- Sb2O3 (antimony sesquioxide) (Ama2, #40): DFT-PBE cell volume per atom 22.5 Å^3/atom [experiment: Sb2O3 (Fd-3m): volume = 17.34 Å³/atom (diffraction)]
- Ca4Bi2O7 (P2, #3): DFT (r2SCAN) magnetization M 0.00 μ_B/atom
- CsCoI3 (P63/mmc): DFT-PBE largest site-resolved magnetic moment 2.37 Bohr magnetons, J_s 0.00 T, energy gain of the FM state over the most stable alternative spin configuration -8 meV per magnetic atom
- YFe2Ge3 (Cmmm, #65): DFT (r2SCAN) density ρ 7.03 g/cm3, decomposition energy ΔE_d (compound minus competing phases) 273 meV atom⁻¹, E_coh 4.30 eV/atom, total density of states (TDOS) at E_F 0.36 per eV per atom
- Mn2FeAs (Cmcm): DFT (r2SCAN) ΔE_f -0.24 eV/atom
- CsRbV2H6 (P-6m2, #187): hybrid DFT (HSE06) largest site-resolved magnetic moment 1.80 Bohr magnetons, J_s 0.00 T, energy gain of the FM state over the most stable alternative spin configuration -242 meV per magnetic atom
- LiCo(SO4)2 (C2/m, #12): PBE+U largest site-resolved magnetic moment 2.88 Bohr magnetons, J_s 0.00 T, energy gain of the FM state over the most stable alternative spin configuration -29 meV per magnetic atom
- Na3FeO4 (I-42m): r²SCAN+U J_s 0.30 T, energy gain of the FM state over the most stable alternative spin configuration 5.6 meV per magnetic atom
- CrF2 (chromous fluoride) (P2_1/c, #14): r²SCAN+U+rVV10 cell volume per atom 12.8 Å^3/atom [experiment: volume = 12.96 Å³/atom (diffraction)]
- NaSnS2 (R-3m, #166): r²SCAN+rVV10 density ρ 3.95 g/cm3, decomposition energy ΔE_d (compound minus competing phases) 88 meV atom⁻¹, E_coh 3.52 eV/atom, total density of states (TDOS) at E_F 0.55 per eV per atom
- Sr4Fe3ReO12 (Im-3m, #229): r²SCAN+U ΔE_f -2.44 eV/atom
- BaHgTe2 (Pmc21): r²SCAN+rVV10 compression modulus 29 GPa
- CoNi2Ge3 (P6_3/mmc, #194): DFT (r2SCAN) compression modulus 160 GPa
- Na2Ca(SO4)2 (sodium calcium sulfate) (C2/c, #15): r²SCAN0 theoretical band gap 8.90 eV
- manganite (manganese(III) oxide hydroxide): DFT-PBE largest site-resolved magnetic moment 3.09 Bohr magnetons, J_s 0.00 T, energy gain of the FM state over the most stable alternative spin configuration -118 meV per magnetic atom
- Fe2ZrAl (Fm-3m, #225): DFT-PBE theoretical band gap 0.00 eV